Computed values

Sr₂Pd₅P₂ [P4/mmm], point defect La_Sr (16-fold site), 1 out of 8 by r2SCAN+SOC -> density of electronic states g(E) within roughly 0.4 eV on either side of the Fermi level 0.336 states/eV per atom
Fe3GaSi2 [P6/mmm], Co substituting for Fe, 16.7% Co by r2SCAN -> density of electronic states g(E) within roughly 0.4 eV on either side of the Fermi level 0.524 states/eV per atom, spin polarisation near the Fermi level -47.81 %, cell spin magnetic moment 7.551 μ_B, highest spin magnetic moment among all atomic sites 1.792 μ_B
Li3LaNb4O12 [Im-3] by vdW-DF-C09 -> density of electronic states g(E) within roughly 0.4 eV on either side of the Fermi level 0.194 states/eV per atom
Ir4SeO7 [P1], far pair by r2SCAN+D3(BJ) -> density of electronic states g(E) within roughly 0.4 eV on either side of the Fermi level 0.505 states/eV per atom
Cu₉Al₂In [Immm] by HSE06 -> density of electronic states g(E) within roughly 0.4 eV on either side of the Fermi level 0.207 states/eV per atom
HfW₃N₂ [P4mm], point defect O_N (next to 4 Hf and 2 W), 1 out of 8 by mBEEF -> density of electronic states g(E) within roughly 0.4 eV on either side of the Fermi level 0.319 states/eV per atom
MgIn₅Se₈ [I4̄m2] by HSE06 -> density of electronic states g(E) within roughly 0.4 eV on either side of the Fermi level 0.196 states/eV per atom
Nb₄W₂Mo₃ [P3̄m1], point defect Sc_Nb (14-fold site), 1 out of 16 by HSE06 (remark: doubtful: the average over energy may be far from the value at the Fermi level itself, and can even change the other way) -> density of electronic states g(E) within roughly 0.4 eV on either side of the Fermi level 0.567 states/eV per atom
SrNi₂Sb₂ [P4/nmm], point defect v_Ni (q = 0) (5-fold site), 30-atom host supercell by PBEsol -> density of electronic states g(E) within roughly 0.4 eV on either side of the Fermi level 0.573 states/eV per atom
TiGeSe₄ [I4₁/a] by HSE06 -> density of electronic states g(E) within roughly 0.4 eV on either side of the Fermi level 0.179 states/eV per atom
Mg₉LaSc₂ [C2/m], point defect v_Mg (q = 0) (10-fold site), 36-atom host supercell by r2SCAN+SOC -> density of electronic states g(E) within roughly 0.4 eV on either side of the Fermi level 0.859 states/eV per atom
Fe₆Co₄PdNi [P4mm] by v2-sregTM -> density of electronic states g(E) within roughly 0.4 eV on either side of the Fermi level 0.770 states/eV per atom, spin polarisation near the Fermi level -65.10 %, highest spin magnetic moment among all atomic sites 2.910 μ_B
CoCu3In6 [P3m1] by r2SCAN+rVV10 -> density of electronic states g(E) within roughly 0.4 eV on either side of the Fermi level 0.284 states/eV per atom
ordered CoGa₀.₂₅Al₀.₇₅ [Pmmm], point defect Fe_Al (site 2 of 2), 1 out of 12 by PBEsol -> density of electronic states g(E) within roughly 0.4 eV on either side of the Fermi level 0.551 states/eV per atom, spin polarisation near the Fermi level 4.53 %, cell spin magnetic moment 5.508 μ_B, highest spin magnetic moment among all atomic sites 2.808 μ_B
NpIr₂ [Fd3̄m] by PBEsol+D3(BJ) -> density of electronic states g(E) within roughly 0.4 eV on either side of the Fermi level 2.161 states/eV per atom, spin polarisation near the Fermi level 63.00 %, highest spin magnetic moment among all atomic sites 3.280 μ_B; vs measured: ordered moment 0.6 μB (polycrystal, for Np, 237Np Mössbauer hyperfine field)
HfPd₅In₄ [P4/mmm], point defect v_In (q = 0) (next to 6 In and 8 Pd), 40-atom host supercell by PBEsol -> density of electronic states g(E) within roughly 0.4 eV on either side of the Fermi level 0.435 states/eV per atom